Simulation summary

1. gamma-gallium selenide [R3m, no. 160], isolated sheet, 3 layers: HSE06+D4 calculated minimum direct band gap 2.093 eV; vs observed: GaSe (R3m): band gap = 2.3 eV (film, doped, 3 layers, 77 K, Scanning tunnelling spectroscopy)
2. Hg<sub>4</sub>TeSO<sub>8</sub> [P2, no. 3]: r²SCAN+D3(BJ) electron effective mass 0.34 m0
3. WC-type niobium nitride [P-6m2, no. 187], neutral oxygen at an interstitial site (O<sub>i</sub>), 36-atom cell, Nb-rich: SevenNet-0 (machine-learned potential) formation energy E<sub>f</sub> 0.76 eV
4. Al3PAsSb [Imm2]: PBE+D3(BJ) (remark: doubtful: it includes the strain energy of another functional's geometry) E<sub>form</sub> -0.33 eV atom⁻¹
5. La2Pd5Au5 [P-3m1], Zr substituting for La, 1 in 6: PET-OMat-S (machine-learned potential) substitution energy E<sub>sub</sub> 1.82 eV
6. PtPdCo<sub>2</sub>Ge<sub>4</sub> [Pm, no. 6]: MACE-MPA-0 (machine-learned potential) incompressibility 141 GPa
7. ZrSnS4 [Imma], (110) surface, 5.1 Å film: SevenNet-l3i5 (machine-learned potential) surface energy per unit area 0.34 J/m2
8. ordered InSb<sub>0.25</sub>P<sub>0.75</sub> [P-43m, no. 215]: PBE cell volume per atom 28.8 Å³ per atom
9. wurtzite cadmium sulfide [P6<sub>3</sub>mc, no. 186]: r2SCAN lattice constant a 4.164 angstrom, cell length c 6.766 angstrom, density ρ 4.723 g/cm3, average distance from each atom to its closest neighbor 2.544 angstrom, average bond length from Cd to its 4 closest atoms 2.546 angstrom; vs observed: a = 4.136, c = 6.714 Å, density = 4.9 g/cm³ (greenockite, 298 K, specific gravity)
10. In3AsSb2 [Imm2], (010) surface, 13.5 Å film: PBEsol ionization potential 4.60 eV
11. TiMo [Cmme, no. 67], (010) slab, 9.1 Å film: LDA surface energy per unit area 2.50 J/m2
12. titanium cobalt antimonide (TiCoSb) [R3m, no. 160], under -2% of biaxial strain in the (111) plane (on the ordered crystal's own axes): r2SCAN calculated largest gap near E<sub>F</sub> 1.142 eV, calculated energy gap between occupied and unoccupied states 1.142 eV